[GGA-PBEsol] orthorhombic ordered PbGe₀.₅Si₂.₅ (space group No. 35) (remark: doubtful): density of states N(E) averaged over approximately EF ± 0.2 eV = 0.070 states/eV per atom
[r2SCAN meta-GGA] tetragonal PbSnO₃ (lead metastannate) (space group No. 99), with the lattice vectors of PbTiO₃: calculated smallest valence-to-conduction band gap at the same k-point = 3.378 eV [observed: unstrained PbSnO3 (Fd-3m): band gap 2.8 eV (powder, UV-vis diffuse reflectance)]